Simulation summary

compound  space group  system  functional  theoretical bandgap energy [eV]  measured
NaIn(TeO3)2  Pbca  r²SCAN-relaxed geometry  r2SCANh  4.26  -
Fe2B2O5  P-1  -  r2SCAN+D4  0.76  band gap 3.6 eV (absorption edge from diffuse reflectance)
Sr2SnS3F2  Pnma  r²SCAN-relaxed geometry  DD-r2SCANH with spin-orbit coupling  4.06  Sr2SnS3F2 (orthorhombic): band gap 3.06 eV
chalcopyrite CuGaSe2  I-42d  r²SCAN-relaxed geometry  r2SCANh  1.22  band gap 1.66 eV (bulk sample grown by CVD)
corundum-type Ti2O3  -  -  r2SCAN0  2.77  band gap 0.2 eV (corundum, approximate, semiconducting phase below 390 K)
tetragonal CsAuI3 perovskite  -  after r2SCAN+rVV10 structural relaxation  G0W0@r2SCAN  0.90  optical gap 1.31 eV (distorted perovskite, optical reflectivity)
orthorhombic BaI2  Pnma  -  optB88-vdW  3.28  -
Bi3O4Cl  C2/c  on the r2SCAN structure  DD-r2SCANH with spin-orbit coupling  4.03  optical gap 2.79 eV (powder, indirect)
zinc-blende BeS  F-43m  -  PBE0  4.78  band gap 5.5 eV
α-CsCl  Pm-3m  on the r2SCAN+rVV10 structure  QSGW with the vertex  8.56  band gap 8.3 eV (CsCl type, mostly low-temperature values)
RuIn3  P4_2/mnm  r²SCAN-relaxed geometry  G0W0@r2SCAN  0.52  -
double perovskite Cs2NaFeCl6  Fm-3m  geometry from r2SCAN+U with rVV10 dispersion  CAM-B3LYP  6.10  band gap 2.48 eV (cubic ordered double perovskite, single crystal, 90 K, optical absorption)